B2 ScCo by HISS → volume per atom 17.0 A^3/atom [experimental value: volume = 15.55 Å³/atom (diffraction)]
Mg3BiClI2 (space group Pm) by DFT (r2SCAN) → volume per atom 37.2 A^3/atom
La2YMoO6 (space group No. 1) by DFT (r2SCAN) (remark: not the ground state) → volume per atom 15.6 A^3/atom
CaZrPd2 (space group No. 123) by DFT (PBEsol) → volume per atom 20.0 A^3/atom
cubic spinel Zn2GeO4 (space group No. 227) by r²SCAN+D3(BJ)-ATM → volume per atom 10.3 A^3/atom [experimental value: Zn2GeO4 (R-3): volume = 13.41 Å³/atom (diffraction)]
NaCuHgHfSSe3 (space group No. 1) by hybrid DFT (HSE06) → volume per atom 26.7 A^3/atom
Hf3In (space group No. 69) by r²SCAN+D3(BJ)-ATM → volume per atom 21.6 A^3/atom
TiTa3Nb2C3 (space group No. 156) by OFR2 → volume per atom 13.6 A^3/atom
Ti3Ru (space group No. 71) by DFT (PBEsol) → volume per atom 15.2 A^3/atom
CoPt4Zn (space group No. 123) by DFT (r2SCAN) → volume per atom 14.3 A^3/atom
Cs2MgH4 (space group No. 139) by DFT (r2SCAN) → volume per atom 19.5 A^3/atom [experimental value: Cs2MgH4 (Pnma): volume = 23.59 Å³/atom (diffraction)]
Cu2HgZrSe2Te2 (space group No. 42), (100) in-plane biaxial strain of -1% by PET-OMat-S (machine-learned potential) → volume per atom 27.6 A^3/atom
Sb2AlAs3 (space group P-3m1) by DFT (LDA) → volume per atom 21.9 A^3/atom
Hg4ZnS3Se2 (space group R3m) by r²SCAN+SOC → volume per atom 25.8 A^3/atom
HfPt2Se5Te (space group No. 8) by r²SCAN+rVV10 → volume per atom 24.0 A^3/atom
MnAu4 (space group No. 87) by MACE-MPA-0 (machine-learned potential) → volume per atom 17.5 A^3/atom
Ta6W4CuRh (space group No. 139) by DFT (PBEsol) → volume per atom 16.2 A^3/atom
Cu2MgGeSe4 (space group No. 82) by DFT (PBEsol) → volume per atom 22.3 A^3/atom
Ti3Ru2Ga (space group No. 123) by DFT (r2SCAN) → volume per atom 14.8 A^3/atom
Ga2Te2Se (space group No. 8) by vdW-DF2 → volume per atom 34.2 A^3/atom
L10 MnPd (space group No. 123), (001) in-plane biaxial strain of -0.5% by PET-OMat-S (machine-learned potential) (remark: doubtful: it relaxed to a cell whose proportions differ from the given one's by over 8%) → volume per atom 15.2 A^3/atom [experimental value: unstrained MnPd (P4/mmm): volume = 14.84 Å³/atom (diffraction)]
Li3As (space group P63/mmc) by DFT (PBEsol) → volume per atom 15.7 A^3/atom [experimental value: volume = 16.27 Å³/atom (diffraction)]
PdO2 (space group No. 205) by SCAN+rVV10 → volume per atom 10.9 A^3/atom
InGa2N3 (space group No. 156) by DFT (PBEsol) → volume per atom 12.7 A^3/atom